Calculated properties

crystal & symmetry & case & functional & remark & result & measured \\
\hline
monoclinic Ta2PbSiC2Ge2 & P2 & - & WC & doubtful: it includes the strain energy of another functional's geometry & E_mix (ref. PbSi3C2Ge2 and PbTa3C2Ge2, both Cmm2) -39.17 meV/atom & - \\
rhombohedral NaSbTe2 & R-3m & neutral vacant tellurium site, vs. pure elements, 28 atoms/cell & LAK & doubtful: it includes the strain energy of another functional's geometry & formation energy 1.57 eV & - \\
chromium oxybromide (CrOBr) & - & isolated sheet & LDA & - & theoretical energy band gap 0.31 eV & - \\
trigonal rubidium hexafluorostannate (Rb2SnF6) & P-3m1 & (11-20) surface, film thickness 9.3 Å & PBE & - & theoretical energy band gap 4.92 eV & - \\
C14 SrMg2 & P63/mmc & - & PBE & - & cell parameter a 6.484 Å; unit-cell edge length c 10.34 Å & a = 6.439, c = 10.494 Å (MgZn2 type (C14)) \\
rock-salt ScN & Fm-3m & neutral N vacancy, 32-atom cell & PBE & - & theoretical widest band gap in the vicinity of the Fermi level 0.279 eV; theoretical energy separation between the highest filled and lowest empty states 0.000 eV & undoped ScN (rock salt, Fm-3m): band gap 1.2 eV (ARPES) \\
monoclinic ordered TiGe0.25Si1.75 & C2 & neutral interstitial oxygen, vs. pure elements, 24 atoms/cell & r²SCAN & - & formation energy -1.02 eV & - \\
Cd3Zn2S2Se3 & Cm & - & PBEsol & - & theoretical energy band gap 0.89 eV & - \\
orthorhombic Al3Ni4CoSi2 & Amm2 & - & LDA & - & net magnetization 0.00 μ_B/atom & - \\
orthorhombic ordered Mg0.6Zn0.4O & Immm & (010) surface, film thickness 6.4 Å & r²SCAN & - & theoretical energy band gap 3.02 eV & - \\
orthorhombic TiNb & Cmmm & (100) surface, film thickness 6.4 Å & rev-vdW-DF2 & - & theoretical energy band gap 0.00 eV & - \\
Zr2TiSe6 & - & sheet & LDA & - & ionization energy 5.64 eV & - \\
orthorhombic yttrium orthoaluminate & - & neutral aluminum-on-yttrium antisite, vs. pure elements, 40 atoms/cell & PBE & - & formation energy 3.50 eV & - \\
Hf3Zr2N5 & C2/m & C substituting for N (site 2 of 3), 1 in 15 & LDA & - & density of states within about 0.4 eV of the Fermi energy 0.298 states/eV per atom & - \\
monoclinic Bi3SbTe6 & Pm & isolated sheet, number of layers: 1 & HSE06@PBE & - & ionization energy 5.46 eV & - \\
alpha-tin monoselenide & Pnma & isolated sheet, thickness of 3 layers & GLLB-SC & - & theoretical energy band gap 1.43 eV & SnSe (alpha phase, Pnma): band gap 1.4 eV (few layers, film, 6 layers, 4.2 K, scanning tunneling spectroscopy) \\
trigonal GaSc2N3 & P-3m1 & (10-10) surface, film thickness 8.2 Å & revTPSS & - & EA 3.37 eV & - \\
Ni2P & P-62m & - & LDA & - & density of states within about 0.2 eV of the Fermi energy 0.606 states/eV per atom & - \\
MgSn2Br6 & P-31m & - & PET-OMAD-S (machine-learned potential) & - & c44 18.57 GPa; VRH Poisson's ratio 0.346; longitudinal wave speed cL in a polycrystal 3.239 km s⁻¹; polycrystalline shear wave velocity 1.570 km s⁻¹; Debye temperature from elastic constants 167.9 K & - \\
trigonal ordered Sn0.5Ge0.25Si0.25 & P3m1 & neutral vacant tin site (next to 4 Sn), 32 atoms/cell & r²SCAN & - & average outward relaxation of the first-neighbor shell around the defect -0.491 Å; largest host-atom relaxation distance 0.546 Å & - \\
orthorhombic Hg2Cd5SeTe6 & Imm2 & substitutional phosphorus on the tellurium site (site 1 of 3), on 1 of 12 sublattice sites & r²SCAN & - & cell parameter a 4.544 Å; b-axis length 32.06 Å; unit-cell edge length c 6.431 Å; average distance from the dopant site to its 4 nearest neighbors 2.508 Å; relative change in mean atomic volume -2.556 % & - \\
trigonal ordered CdS0.5Se0.5 & P3m1 & neutral vacant sulfur site, 36 atoms/cell & HSE06 & - & theoretical widest band gap in the vicinity of the Fermi level 2.391 eV; theoretical energy separation between the highest filled and lowest empty states 2.391 eV & - \\
rhombohedral Sn2ZnMg3O8 & R-3m & substitutional germanium on the tin site, on 1 of 4 sublattice sites & HSE06@PBE & - & theoretical widest band gap in the vicinity of the Fermi level 3.375 eV; theoretical energy separation between the highest filled and lowest empty states 3.375 eV & - \\
monoclinic Zn2CdMgSi2O8 & C2/m & - & MACE-MPA-0 (machine-learned potential) & - & volume per atom 10.6 Å^3/atom & - \\
Cd6SeS5 & P31m & - & PBEsol & - & volume per atom 25.2 Å^3/atom & - \\
niobium metal (Nb) & - & (110) surface, film thickness 9.3 Å & WC & - & density of states within about 0.2 eV of the Fermi energy 1.337 states/eV per atom & - \\
PbLa2O4 & Cmcm & - & PBE & - & formation energy from the elements -2.62 eV per atom & - \\
rhombohedral lead(II) bromide (PbBr2) & R-3m & isolated sheet, thickness of 3 layers & HSE06 & - & theoretical lowest direct band-gap energy E_dir 3.502 eV & bulk PbBr2 (Pnma): band gap 4.1 eV (8 K, two-photon excitation spectroscopy) \\
Ga2TeSe & R3m & sheet, 3 layers & r2SCAN+D3(BJ) & - & theoretical lowest direct band-gap energy E_dir 0.954 eV & GaTe0.5Se0.5 (alloy, monoclinic, C2/m): band gap 1.8 eV (nanostructure, photoluminescence) \\
W3MoS6Se2 & Cm & sheet, 2 layers & PBE+D3(BJ) & doubtful & EA 4.48 eV & - \\
orthorhombic Al4TaTi & Amm2 & (010) surface, film thickness 7.7 Å & r²SCAN & - & density of states within about 0.2 eV of the Fermi energy 0.441 states/eV per atom & - \\
hcp aluminum & P63/mmc & (10-10) surface, film thickness 12.3 Å & PBEsol & - & work function φ 4.07 eV & Al (phase not stated): work function 4.25 eV (in vacuum) \\